When a two-dimensional crystal of Ga6TeSe2S3 (uniaxial strain ε_xx = -1.6%, x ∥ shortest lattice vector) is calculated with DFT-r2SCAN, the mean nearest-neighbor separation is 2.409 angstrom, the thickness between the outermost atoms is 4.878 angstrom, the smallest first-neighbour distance of selenium is 2.423 angstrom, the largest Se–ligand distance in the first coordination shell is 2.435 angstrom and the lateral strain ε_lat (in-plane) is 0.432 %.
When orthorhombic GeSi3O8 (Pmmm, no. 47) (15 GPa) is calculated with rigid-ion Morse (force field), the volume per atom is 8.2 Å³/atom.
We ran rVV10 on hexagonal TiV (P-6m2, no. 187) and found that its electronic DOS in a window of about ±0.2 eV centered on the Fermi energy is 1.825 states/eV per atom and its average v_F is 2.378 10⁵ m/s.
When cubic FePb2TaS6 (Fm-3m, no. 225) is calculated with DFT-r2SCAN, the electronic DOS in a window of about ±0.2 eV centered on the Fermi energy is 0.283 states/eV per atom, the DOS spin polarization near E_F is -71.35 % and the highest spin moment of any atom is 3.668 μ_B.
When tetragonal Pb2SnNbO6 (P4/mmm, no. 123) is calculated with DFT (LDA), the volume per atom is 13.2 Å³/atom.
When monoclinic InGaAl2O6 (Cm, no. 8) ((010) in-plane biaxial strain of -3%) is calculated with DFT-PBEsol, the E_strained − E_unstrained is 19.91 meV atom⁻¹ and the average of the two in-plane principal stresses (tension taken as positive) is -9.857 GPa.
We ran r2SCAN+rVV10 on monoclinic Sn3GeSe4 (Pm, no. 6) ((001) in-plane biaxial strain of -0.5%) and found that its directionally averaged hole effective mass (harmonic mean) is 0.272 m₀, its E_strained − E_unstrained is 0.414 meV atom⁻¹ and its average of the two in-plane principal stresses (tension taken as positive) is -0.429 GPa.
When wurtzite ZnO (P63mc) is calculated with rigid-ion Morse (force field), the volume per atom is 11.6 Å³/atom. Experimentally, ZnO (P63mc) has a volume of 11.80 Å³/atom (diffraction).
When tetragonal barium calcium tungstate (Ba2CaWO6) (I4/m, no. 87) (under biaxial strain of -4.5% in the (110) plane, other dimensions fixed) is calculated with vdW-DF (remark: doubtful), the directionally averaged hole effective mass (harmonic mean) is 2.086 m₀.
When Hf2Ti5IrSi8 (Pm) (+1.2% biaxial strain in the (010) plane) is calculated with r2SCAN+SOC, the electronic DOS in a window of about ±0.4 eV centered on the Fermi energy is 0.455 states/eV per atom.
When cubic hafnium monocarbide (HfC) (Fm-3m, no. 225) (in the unit cell of TiC) is calculated with DFT-PBEsol, the electronic DOS in a window of about ±0.2 eV centered on the Fermi energy is 0.124 states/eV per atom, the Voigt–Reuss–Hill shear modulus is 292.7 GPa, the Young's modulus (Voigt–Reuss–Hill average) is 747.5 GPa, the elastic constant C11 is 1214 GPa, the elastic constant C12 is 230.3 GPa and the elastic constant C44 is 204.0 GPa. In the lab, unstrained HfC (NaCl type, Fm-3m) shows a Young's modulus of 424.4 GPa (298 K, sample density 11.94 g/cm3, not fully dense). In the lab, unstrained HfC (rock salt, Fm-3m) shows a shear modulus of 179 GPa.
When tetragonal PtCu2O4 (I41/a, no. 88) is calculated with DFT-PBE, the electronic DOS in a window of about ±0.4 eV centered on the Fermi energy is 0.562 states/eV per atom.
When TiAl3-type TaGa3 is calculated with DFT-PBE, the electronic DOS in a window of about ±0.2 eV centered on the Fermi energy is 0.215 states/eV per atom and the average v_F is 3.717 10⁵ m/s.
When hexagonal TiCu (P-6m2, no. 187) is calculated with BLYP, the calculated band gap is 0.00 eV.
When a two-dimensional crystal of Al2NCl (in-plane strain: +0.75%, biaxial) is calculated with GLLB-SC, the calculated minimum direct band gap is 4.567 eV.
We ran PBE+D3 on rutile-type silicon dioxide and found that its energy relative to the P3221 phase is 106.8 meV atom⁻¹.
We ran DFT-PBEsol on monoclinic Sn3Ge3N8 (Pm, no. 6) (under biaxial strain of -3% in the (001) plane, other dimensions fixed) and found that its mean nearest-neighbor separation is 1.875 angstrom, its smallest first-neighbour distance of germanium is 1.802 angstrom and its largest Ge–ligand distance in the first coordination shell is 1.874 angstrom.
When cubic nickel (Ni) (Im-3m, no. 229) is calculated with DFT-PBEsol, the electronic DOS in a window of about ±0.2 eV centered on the Fermi energy is 1.721 states/eV per atom, the average v_F is 2.642 10⁵ m/s, the DOS spin polarization near E_F is -55.93 %, the highest spin moment of any atom is 0.538 μ_B and the total energy with respect to the face-centered cubic phase is 104.2 meV atom⁻¹. In the lab, Ni (fcc, Fm-3m) shows an ordered moment of 0.6 μB (for Ni, 0 K, neutron diffraction).
We ran optB88-vdW on Si4GeC2Sn (Pm) and found that its electronic DOS in a window of about ±0.2 eV centered on the Fermi energy is 0.169 states/eV per atom.
We ran DFT-PBE on Ta3AlC2 (P63/mmc) (-0.75% biaxial strain in the (0001) plane) and found that its lattice parameter a is 3.078 angstrom, its c lattice constant is 19.38 angstrom, its crystal density is 12.41 g/cm^3, its mean nearest-neighbor separation is 2.305 angstrom, its smallest first-neighbour distance of tantalum is 2.187 angstrom and its largest Ta–ligand distance in the first coordination shell is 2.216 angstrom. Experiment gives unstrained Ta3AlC2 (P63/mmc) a = 3.09, c = 19.135 Å (293 K, diffraction) and a density of 12.2 g/cm³ (theoretical density from lattice parameters).
When tetragonal LaMnCoGe2 (I-4m2, no. 119) is calculated with DFT-PBE (remark: not the ground state; doubtful), the formation enthalpy is -0.52 eV/atom.
We ran vdW-DF2 on CuSnO2 (P4mm) and found that its electronic DOS in a window of about ±0.2 eV centered on the Fermi energy is 0.410 states/eV per atom and its average v_F is 3.314 10⁵ m/s.
We ran RPBE on Sn2P (I41/amd) (+1.5% biaxial strain in the (001) plane) and found that its electronic DOS in a window of about ±0.2 eV centered on the Fermi energy is 0.384 states/eV per atom.
When GeSi5C5Sn (R3) is calculated with DFT-PBEsol, the calculated minimum direct band gap is 2.158 eV.
When hexagonal VMnFe4 (P-6m2, no. 187) is calculated with DFT-PBEsol (remark: doubtful), the net spin moment is 1.07 μ_B/atom.
When rock-salt indium(III) nitride (Fm-3m, no. 225) (in the unit cell of ScN) is calculated with MACE-MPA-0 (machine-learned potential), the polycrystalline P-wave velocity is 7.383 km/s, the polycrystalline transverse sound velocity is 3.870 km/s and the Θ_D (elastic) is 570.7 K. In experiments on unstrained InN (P63mc), the Debye temperature is 660 K (calorimetric, fit over narrow temperature range, heat capacity Debye fit).
When LiO4I (I41/a) is calculated with DFT-PBE, the CBM effective mass is 0.65 m₀.
When ScTaO4 (I-4m2) is calculated with MACE-MPA-0 (machine-learned potential), the formation enthalpy is -3.37 eV/atom.
When MgInGa (I-4m2) is calculated with PET-MAD-S 1.6 (machine-learned potential), the lowest q = 0 optical phonon frequency ν_opt (minus sign if imaginary) is 69.26 1/cm.
When rhombohedral NaLa2FeO6 (R-3, no. 148) is calculated with LAK (remark: doubtful), the directionally averaged hole effective mass (harmonic mean) is 4.056 m₀.
When trigonal TlAuSnF6 (P3m1, no. 156) is calculated with DFT-PBEsol (remark: doubtful), the directionally averaged hole effective mass (harmonic mean) is 5.438 m₀.
We ran DFT-PBEsol on orthorhombic KNaTaNbO6 (Pmmm, no. 47) ((100) in-plane biaxial strain of -1.6%) and found that its volume per atom is 12.2 Å³/atom.